Computed values

| compound | symmetry | system | measured | method | remark | result |
|---|---|---|---|---|---|---|
| TaMoTe4 | Pmn21 | sheet, 1 layer | - | MACE-MPA-0 (machine-learned potential) | doubtful: it includes the strain energy of another functional's geometry | ΔH_f -0.31 eV per atom |
| tetragonal IrNiSn4 intermetallic | P4/mmm, tetragonal | (101) face, 7.2 Å film | - | r²SCAN+rVV10 | doubtful | density of electronic states g(E) within roughly 0.2 eV on either side of the Fermi level 0.360 states/eV per atom |
| cubic niobium cobalt germanide (NbCoGe) | F-43m, cubic | (110) face, 6.0 Å film | - | PBEsol | - | vacuum work function 4.35 eV |
| Pt10NiPd | Cm | - | - | r²SCAN | - | net magnetization 0.26 μB per atom |
| orthorhombic MgCd2SSe2 | Immm, orthorhombic | - | - | PET-OMat-S (machine-learned potential) | - | mean atomic volume 21.9 Å³ per atom |
| Pd5Zn | P-62m | (10-10) surface, 8.2 Å film | - | HSE06 | doubtful: it includes the strain energy of another functional's geometry | surface energy 1.55 J/m^2 |
| monoclinic niobium sulfide (Nb3S) | C2, monoclinic | zirconium-on-niobium substitution (ZrNb) (4-fold site), 1 in 24 | - | HSE06 | - | density of electronic states g(E) within roughly 0.4 eV on either side of the Fermi level 0.456 states/eV per atom |
| enargite-type copper selenophosphate | - | mercury-on-copper substitution (HgCu) (site 1 of 2), 8.33% Hg | undoped Cu3PSe4 (Pmn21): band gap 1.35 eV (optical band gap) | HSE06 | - | calculated widest band gap in the vicinity of the Fermi level 0.859 eV; calculated E_LUMO − E_HOMO 0.000 eV |
| Sr3CaAl8 | R3m | Ba substituting for Sr (next to 12 Al, 3 Ca and 1 Sr), 1 in 12 | - | SCAN+rVV10 | - | density of electronic states g(E) within roughly 0.4 eV on either side of the Fermi level 0.520 states/eV per atom |
| tetragonal GeSiC(110) slab | I41md, tetragonal | 5.9 Å film | - | mBEEF | doubtful: it includes the strain energy of another functional's geometry | surface energy 1.82 J/m^2 |
| cubic IrAsTe(001) slab | P213, cubic | 15.4 Å film | - | r²SCAN+rVV10 | - | surface energy 1.41 J/m^2 |
| Zr2Ti2VC5 | R-3m | neutral V vacancy, 40-atom cell, from the pure elements | - | MACE-MPA-0 (machine-learned potential) | - | E_f 6.14 eV |
| tetragonal ordered Hf0.8Ti0.2N(100) slab | I4/m, tetragonal | 10.6 Å film | - | r²SCAN | - | surface energy 2.12 J/m^2 |
| orthorhombic ordered Cd0.2Zn0.8S0.6Te0.4(010) slab | Imm2, orthorhombic | 8.1 Å film | - | HISS+SOC | - | E_vac − E_CBM 3.44 eV |
| monoclinic ordered Cd0.625Zn0.375S0.875Te0.125 | Cm, monoclinic | neutral vacancy on the cadmium sublattice (VCd) (site 2 of 3), 32-atom cell, from the pure elements | - | MACE-MPA-0+D3(BJ) (machine-learned potential) | - | E_f 2.33 eV |
| monoclinic LaPd6Cu6 intermetallic | C2/m, monoclinic | neutral vacancy on the palladium sublattice (VPd) (site 2 of 3), 26-atom cell | - | HSE06 | - | density of electronic states g(E) within roughly 0.4 eV on either side of the Fermi level 0.234 states/eV per atom |